r2SCAN gives Zn2Ge3O8 (space group C2/m, no. 12) (remark: doubtful) a directionally averaged hole effective mass (harmonic mean) of 1.602 mₑ. r2SCAN gives C18H8N4O2 (space group C2/m, no. 12) (pressurized to 0.5 GPa) a directionally averaged hole effective mass (harmonic mean) of 1.816 mₑ. MS1 gives CaPbY4O8 (space group F-43m, no. 216) a directionally averaged hole effective mass (harmonic mean) of 1.954 mₑ. PBEsol predicts that TiSn3O8 (space group Immm, no. 71) (ε_biax = +2% in the (001) plane) has a directionally averaged hole effective mass (harmonic mean) of 1.590 mₑ and a mean in-plane stress σ_∥ (positive = tensile) of 9.515 GPa. GLLB-SC gives HfSeH2 (space group R3m, no. 160) a directionally averaged hole effective mass (harmonic mean) of 0.541 mₑ. PBEsol gives Lu2Cu2SrPbS6 (space group Amm2) (+0.75% uniaxial strain along [100]) a directionally averaged hole effective mass (harmonic mean) of 1.170 mₑ, a strain energy of 0.379 meV per atom and a longitudinal stress in uniaxial tension (+) or compression (−) of 0.797 GPa. OFR2 predicts that KMg4PAs2 (space group P4/mmm, no. 123) has a directionally averaged hole effective mass (harmonic mean) of 0.635 mₑ. PBEsol gives ilmenite-type magnesium metagermanate (space group R-3, no. 148) (-0.5% uniaxial strain parallel to [0001]) a directionally averaged hole effective mass (harmonic mean) of 2.030 mₑ, a strain energy of 0.251 meV per atom and a longitudinal stress in uniaxial tension (+) or compression (−) of -1.320 GPa. PBEsol gives CuCNS (space group P63mc, no. 186) a directionally averaged hole effective mass (harmonic mean) of 0.716 mₑ. TASK predicts that RbMgP (space group P4/nmm, no. 129) has a directionally averaged hole effective mass (harmonic mean) of 0.859 mₑ. AM05 gives KCdFBrCl (space group Cm) (remark: doubtful) a directionally averaged hole effective mass (harmonic mean) of 3.663 mₑ. HSE06 predicts that bismuth oxyselenide (space group I4/mmm, no. 139) (shear strain of +0.75% between the [001] and [100] directions) (remark: doubtful) has a directionally averaged hole effective mass (harmonic mean) of 0.457 mₑ. As measured, unstrained Bi2O2Se (I4/mmm) has a hole mass of 2.41 m_e (single crystal, longitudinal, ARPES). LAK predicts that BaNa2GeSSe3 (space group P1) has a directionally averaged hole effective mass (harmonic mean) of 1.111 mₑ. rVV10 predicts that YAgSe2 (space group R-3m) (on the lattice of ScAgSe2) has a directionally averaged hole effective mass (harmonic mean) of 0.276 mₑ. BEEF-vdW predicts that CuAg3Hg2Si2S8 (space group P1, no. 1) (pressurized to 1 GPa) has a directionally averaged hole effective mass (harmonic mean) of 0.723 mₑ. PBEsol gives an atomically thin sheet of Zr2S3Se a directionally averaged hole effective mass (harmonic mean) of 0.209 mₑ. PBEsol gives Ta2MoO8 (space group Cmm2, no. 35) (shear strain of +2.25% between the [010] and [001] directions) (remark: doubtful: the cells may differ in a second way, such as a distortion that only some of them made, so their differences needn't come from the stated change) a directionally averaged hole effective mass (harmonic mean) of 2.617 mₑ and a strain energy of 1.080 meV per atom. r2SCAN+D4 gives C2H9N4O4P (space group Cc) (at 1 GPa) (remark: doubtful) a directionally averaged hole effective mass (harmonic mean) of 4.625 mₑ. PBEsol gives Pb3MoO6 (space group C2/m, no. 12) (under biaxial strain of -3% in the (001) plane, other dimensions fixed) a directionally averaged hole effective mass (harmonic mean) of 0.504 mₑ, a median optical excitation energy of 3.765 eV, a strain energy of 19.75 meV per atom and a mean in-plane stress σ_∥ (positive = tensile) of -6.967 GPa. PBEsol predicts that cubic calcium metasilicate perovskite (space group Pm-3m, no. 221) (-1.5% uniaxial strain parallel to [001]) has a directionally averaged hole effective mass (harmonic mean) of 0.870 mₑ, a strain energy of 1.958 meV per atom and a longitudinal stress in uniaxial tension (+) or compression (−) of -4.579 GPa. HSE06 predicts that Li6PO5I (space group F-43m, no. 216) (ε_biax = +1% in the (001) plane) (remark: doubtful) has a directionally averaged hole effective mass (harmonic mean) of 2.832 mₑ. PBEsol predicts that Pb2Hg3ZnS6 (space group P3m1, no. 156) has a directionally averaged hole effective mass (harmonic mean) of 0.305 mₑ. MGGAC predicts that MgGe2ZnO4 (space group Pmm2, no. 25) has a directionally averaged hole effective mass (harmonic mean) of 0.465 mₑ. LDA predicts that P4SO6 (space group P21/c, no. 14) (pressurized to 2 GPa) has a directionally averaged hole effective mass (harmonic mean) of 0.748 mₑ.